{"formula": "In3GaSe4", "sg": "P3m1", "case": "+0.5% uniaxial strain along [0001]", "xc": "PET-OMAD-S+D3(BJ) (machine-learned potential)", "cell volume per atom [Å3/atom]": 26.4}
{"formula": "GaSr₂SbO₆", "sg": "P4/mmm, tetragonal", "xc": "MACE-MPA-0 (machine-learned potential)", "K_0 [GPa]": 138}
{"formula": "ordered InTe₀.₅S₀.₅", "sg": "R-3m, rhombohedral", "xc": "PET-MAD-S 1.6 (machine-learned potential)", "lowest optical phonon frequency at Γ (imaginary shown as negative) [cm-1]": 60.78}
{"formula": "AgCl", "sg": "F-43m, cubic", "case": "+1% uniaxial strain along [110]", "xc": "PET-OMAD-S (machine-learned potential)", "strain energy E_s [meV atom⁻¹]": 0.056, "uniaxial tensile stress (negative in compression) [GPa]": 0.086}
{"formula": "Hf₃Ge₃Si₆N₁₆", "sg": "P1, triclinic", "xc": "SCAN", "hole effective mass (harmonic mean over directions) [m_e]": 2.207}
{"formula": "B1 CsCl", "case": "+0.5% uniaxial strain along [111]", "xc": "GW (G0W0@PBE)", "theoretical E_g^dir [eV]": 7.647, "expt.": "unstrained CsCl (Pm-3m): band gap 8.2 eV"}
{"formula": "sigma-phase AlTa₂", "case": "+0.5% uniaxial strain along [110]", "xc": "PBEsol", "D(E) averaged from about 0.4 eV below to about 0.4 eV above E_F [states/eV per atom]": 0.629, "strain energy E_s [meV atom⁻¹]": 0.332, "uniaxial tensile stress (negative in compression) [GPa]": 1.311}
{"formula": "γ′-Co₃Ta", "xc": "PBE", "D(E) averaged from about 0.2 eV below to about 0.2 eV above E_F [states/eV per atom]": 0.991, "average Fermi velocity [10⁵ m/s]": 2.450}
{"formula": "Zn₃SSe₂", "sg": "I-4m2, tetragonal", "xc": "MACE-MPA-0 (machine-learned potential)", "Voigt–Reuss–Hill shear modulus [GPa]": 28.00, "polycrystalline Young's modulus (Hill) [GPa]": 72.83, "single-crystal elastic constant C11 [GPa]": 107.1, "single-crystal elastic constant C12 [GPa]": 26.65, "single-crystal elastic constant C13 [GPa]": 49.64, "single-crystal elastic constant C33 [GPa]": 81.35}
{"formula": "InCo₂P", "sg": "P2₁, monoclinic", "xc": "PBEsol", "ΔH_f [eV/atom]": -0.21}
{"formula": "Cr₂MgO₄", "sg": "I4₁/amd, tetragonal", "xc": "HSE06", "net spin moment [μB/atom]": 0.00}
{"formula": "B2 NiTi", "sg": "Pm-3m, cubic", "xc": "PBEsol", "cell volume per atom [Å3/atom]": 13.1, "expt.": "NiTi (P21/m): volume 13.73 Å³/atom (diffraction)"}